## PdSnS4 (space group C2/m)
r²SCAN+D3(BJ) results
lattice constant a: 11.25 Å
lattice constant b: 3.603 Å
lattice constant c: 6.185 Å
density: 4.764 g/cm³
mean distance to the nearest neighbour: 2.425 Å
mean distance from Pd to its 6 nearest neighbours: 2.403 Å

## SrPtGe3 (space group I4mm), under 5 GPa
r²SCAN results
lattice constant a: 4.431 Å
lattice constant c: 9.982 Å
density: 8.484 g/cm³
mean distance to the nearest neighbour: 2.623 Å
observed: SrPtGe3 (BaNiSn3 type, I4mm) at ambient pressure: a = 4.486, c = 10.136 Å (powder, X-ray Rietveld refinement)

## CsCl-type TiRe
r²SCAN results
lattice constant a: 3.105 Å
density: 12.98 g/cm³
mean distance to the nearest neighbour: 2.689 Å
observed: a = 3.104 Å (diffraction)

## In2BiSbSe4Te2 (space group Cm)
r²SCAN+D3(BJ) results
lattice constant a: 21.00 Å
lattice constant b: 4.087 Å
lattice constant c: 7.075 Å
density: 6.571 g/cm³
mean distance to the nearest neighbour: 2.832 Å
β of the conventional cell: 109.6 °

## w-BN (space group P63mc), +1.2% uniaxial strain along [1-100]
r²SCAN results
lattice constant a: 2.568 Å
lattice constant c: 4.209 Å
density: 3.451 g/cm³
mean distance to the nearest neighbour: 1.565 Å
shortest distance from B to its first shell of neighbours: 1.565 Å
longest distance from B to its first shell of neighbours: 1.577 Å
observed: unstrained BN (wurtzite, P63mc): a = 2.55, c = 4.213 Å, density 3.47 g/cm³ (calculated from X-ray data)

## ordered In0.5Al0.5N (space group P3m1), under uniaxial strain of -1.6% in the [1-100] direction
r²SCAN results
lattice constant a: 3.274 Å
lattice constant c: 5.472 Å
density: 5.492 g/cm³
mean distance to the nearest neighbour: 1.944 Å
shortest distance from Al to its first shell of neighbours: 1.857 Å
longest distance from Al to its first shell of neighbours: 1.985 Å

## Lu2HfC2 (space group Immm)
r²SCAN results
lattice constant a: 3.349 Å
lattice constant b: 4.894 Å
lattice constant c: 10.21 Å
density: 10.96 g/cm³
mean distance to the nearest neighbour: 2.342 Å
mean distance from Lu to its 4 nearest neighbours: 2.424 Å

## MnGa (space group Cmcm)
r²SCAN results
lattice constant a: 2.866 Å
lattice constant b: 10.02 Å
lattice constant c: 4.078 Å
density: 7.072 g/cm³
mean distance to the nearest neighbour: 2.544 Å
shortest distance from Mn to its first shell of neighbours: 2.544 Å

## ordered Mg0.5Zn0.5S (space group P-4m2), under biaxial strain of -1% in the (001) plane
r²SCAN results
lattice constant a: 3.857 Å
lattice constant c: 5.612 Å
density: 3.059 g/cm³
mean distance to the nearest neighbour: 2.366 Å
shortest distance from Zn to its first shell of neighbours: 2.346 Å
longest distance from Zn to its first shell of neighbours: 2.346 Å

## RbScC2O6 (space group R-3)
r²SCAN results
lattice constant a: 5.099 Å
lattice constant c: 18.08 Å
density: 3.065 g/cm³
mean distance to the nearest neighbour: 1.528 Å
mean distance from O to its nearest neighbour: 1.282 Å

## VRh (space group Cmmm)
r²SCAN results
lattice constant a: 5.736 Å
lattice constant b: 6.692 Å
lattice constant c: 2.788 Å
density: 9.549 g/cm³
mean distance to the nearest neighbour: 2.481 Å
longest distance from V to its first shell of neighbours: 2.788 Å

## ordered Hf0.75Zr0.25O2 (space group C2/m)
HSE results
lattice constant a: 9.690 Å
lattice constant b: 6.459 Å
lattice constant c: 4.840 Å
density: 8.272 g/cm³
mean distance to the nearest neighbour: 2.090 Å
β of the conventional cell: 90.06 °